compound  space group  functional  result  expt.
CsInSn₂Te₆  No. 1  HSEsol  calculated minimum direct band gap 1.83 eV; crystallographic density Dx 5.35 g/cc; energy relative to the most stable decomposition products 1 meV per atom  -
CoMnF₆  No. 15  r2SCAN+U  calculated minimum direct band gap 1.41 eV  -
KNaS₂O₇  No. 5  hybrid DFT (HSE06)  calculated minimum direct band gap 7.15 eV; crystallographic density Dx 2.08 g/cc; energy relative to the most stable decomposition products 16 meV per atom  -
NaSc₂I₆  No. 143  hybrid DFT (HSE06)  calculated minimum direct band gap 1.33 eV  -
Cs₂AuSb  No. 63  hybrid DFT (HSE06)  calculated minimum direct band gap 1.85 eV  -
PdS₂Cl₆  No. 2  hybrid DFT (HSE06)  calculated minimum direct band gap 2.85 eV  -
KBS₂  No. 12  r2SCAN+rVV10  calculated minimum direct band gap 2.97 eV  -
LiPO₃  No. 72  hybrid DFT (HSE06)  calculated minimum direct band gap 7.75 eV; crystallographic density Dx 2.36 g/cc  LiPO3 (phase not stated): density = 2.55 g/cm³ (powder, 293 K)
LaMg3N3  P63/mmc  DFT (r2SCAN)  calculated minimum direct band gap 2.00 eV  -
K2PdC2  P-3m1  hybrid DFT (HSE06)  calculated minimum direct band gap 2.31 eV  smallest direct gap = 2.55 eV (powder, diffuse reflectance)
NbBO4  I41/amd  hybrid DFT (HSE06)  calculated minimum direct band gap 4.27 eV  -
Sr₂CuGaO₃S  No. 129  hybrid DFT (HSE06)  calculated minimum direct band gap 2.06 eV  band gap = 2.43 eV (powder, diffuse reflectance)
Rb₂GeCl₆  No. 225  r2SCAN+rVV10  calculated minimum direct band gap 2.33 eV  -
NaBaGdWO₆  No. 216  hybrid DFT (HSE06)  calculated minimum direct band gap 3.89 eV  -
Cm3O3(BO3)  C2/m  hybrid DFT (HSE06)  calculated minimum direct band gap 4.79 eV  -
BaClF  No. 62  r2SCAN0  calculated minimum direct band gap 8.26 eV; crystallographic density Dx 4.72 g/cc; energy relative to the most stable decomposition products 27 meV per atom  BaClF (tetragonal, P4/nmm): density = 4.51 g/cm³ (291 K)
Rb₂NiCrCl₆  No. 139  r2SCAN+U+rVV10  calculated minimum direct band gap 1.04 eV  -
PbO  No. 64  hybrid DFT (HSE06)  calculated minimum direct band gap 3.21 eV  PbO (P4/nmm): smallest direct gap = 2.84 eV (300 K, optical absorption)
K₄HfSe₄  No. 215  hybrid DFT (HSE06)  calculated minimum direct band gap 3.04 eV; crystallographic density Dx 3.22 g/cc; energy relative to the most stable decomposition products 123 meV per atom  -
LiCoAsO4  Pnma  r2SCAN+U  calculated minimum direct band gap 2.96 eV  -
K₄PdP₂I₂  No. 63  hybrid DFT (HSE06)  calculated minimum direct band gap 2.10 eV  -
Na₂MgGe₅  No. 122  hybrid DFT (HSE06)  calculated minimum direct band gap 1.30 eV  -
MgMnO₂(OH)₂  No. 43  PBE+U  calculated minimum direct band gap 1.17 eV  -
V2O5  I41  r2SCAN+U  calculated minimum direct band gap 3.03 eV  V2O5 (Pmmn): smallest direct gap = 2.3 eV (powder, diffuse reflectance)
Cs₂PdSb₂  No. 63  HSEsol  calculated minimum direct band gap 1.52 eV; crystallographic density Dx 4.98 g/cc; energy relative to the most stable decomposition products 15 meV per atom  -
AlHTe  No. 198  hybrid DFT (HSE06)  calculated minimum direct band gap 3.94 eV  -
LaY₃S₆  No. 11  hybrid DFT (HSE06)  calculated minimum direct band gap 1.86 eV; crystallographic density Dx 4.15 g/cc; energy relative to the most stable decomposition products -8 meV per atom  -
NaScS2  I41/amd  hybrid DFT (HSE06)  calculated minimum direct band gap 2.50 eV  -
CaAc2HfO6  R3  hybrid DFT (HSE06)  calculated minimum direct band gap 5.83 eV; crystallographic density Dx 8.31 g/cc; energy relative to the most stable decomposition products 3 meV per atom  -
SrBC₂Cl  No. 1  hybrid DFT (HSE06)  calculated minimum direct band gap 0.72 eV  -
K₂Cu₃InS₄  No. 132  DFT-PBE  calculated minimum direct band gap 0.58 eV  -
Rb₃NaBe₂F₈  No. 164  hybrid DFT (HSE06)  calculated minimum direct band gap 9.15 eV  -